r²SCAN gives TaMoW6 in P4/mmm an energy of formation of -0.06 eV per atom.
GGA-PBEsol predicts that orthorhombic Hg2Cd3SSe4 in Imm2, orthorhombic has an energy of formation of -0.43 eV per atom.
AM05 predicts that orthorhombic Zr-Ta-Al compound Zr3Ta2Al in Cmmm, orthorhombic (remark: doubtful: it includes the strain energy of another functional's geometry) has an energy of formation of -0.02 eV per atom.
GGA-PBEsol gives KNaLi2Se2 in P4mm an energy of formation of -1.18 eV per atom.
DFT-LDA gives rhombohedral ordered Hf0.75Ti0.25S2 in R-3m, rhombohedral (remark: doubtful: it includes the strain energy of another functional's geometry) an energy of formation of -1.69 eV per atom.
AM05 gives monoclinic ordered HfSi0.25Ge0.75 in Pm, monoclinic an energy of formation of -0.78 eV per atom.
r²SCAN gives orthorhombic Ti-Ta-Mo compound Ti2TaMo3 in Cmm2, orthorhombic an energy of formation of -0.04 eV per atom.
MS-PBEl predicts that cubic rubidium mercury fluoride (Rb2HgF6) in Fm-3m, cubic has an energy of formation of -1.67 eV per atom.
r²SCAN predicts that rhombohedral Zn7Se6Te in R3m, rhombohedral has an energy of formation of -0.79 eV per atom.
r²SCAN gives A15 V3Pb an energy of formation of 0.17 eV per atom.
MACE-MPA-0 (machine-learned potential) gives cubic Cr-In compound CrIn4 in Im-3m, cubic an energy of formation of 0.18 eV per atom.
MACE-MPA-0 (machine-learned potential) predicts that orthorhombic calcium magnesium sulfide (CaMg2S3) in Immm, orthorhombic has an energy of formation of -1.64 eV per atom.
GGA-PBEsol gives cubic Rh-Ga compound RhGa3 in Pm-3m, cubic an energy of formation of -0.17 eV per atom. As measured, RhGa3 (P42/mnm) has a formation enthalpy of -179 kJ/mol (by direct synthesis calorimetry).
mBEEF gives tetragonal silver manganese aluminum oxide (AgMn2AlO4) in I-42m, tetragonal (remark: not the ground state) an energy of formation of -2.01 eV per atom.
SevenNet-0 (machine-learned potential) gives tetragonal Y-Zr-Zn compound YZrZn2 in P4/mmm, tetragonal an energy of formation of -0.27 eV per atom.
BLYP gives rhombohedral HfNF in R-3m, rhombohedral an energy of formation of -2.60 eV per atom.
r²SCAN gives LiSrCuCl3F3 in P1 (remark: not the ground state) an energy of formation of -2.24 eV per atom.
RPA@r2SCAN gives LiCu3 in Pm-3m an energy of formation of -0.02 eV per atom.
GGA-PBEsol predicts that tetragonal strontium magnesium sulfide (Sr4MgS5) in I4/mmm, tetragonal has an energy of formation of -2.00 eV per atom.
r²SCAN predicts that monoclinic barium scandium gold telluride (BaScAuTe3) in P21/m, monoclinic has an energy of formation of -1.33 eV per atom.
N12 gives triclinic CaMgTl2Br3Cl3 in P1, triclinic (remark: doubtful: it includes the strain energy of another functional's geometry) an energy of formation of -1.47 eV per atom.
PBEsol+D3(BJ) predicts that orthorhombic Rb2Mg3GeP4 in C222, orthorhombic has an energy of formation of -0.53 eV per atom.
AM05 predicts that orthorhombic yttrium gallium arsenide (Y4GaAs5) in Imm2, orthorhombic (remark: doubtful: it includes the strain energy of another functional's geometry) has an energy of formation of -0.75 eV per atom.
r2SCAN+SOC gives orthorhombic Ga4AlAs2Bi3 in Imm2, orthorhombic (remark: doubtful: it includes the strain energy of another functional's geometry) an energy of formation of -0.15 eV per atom.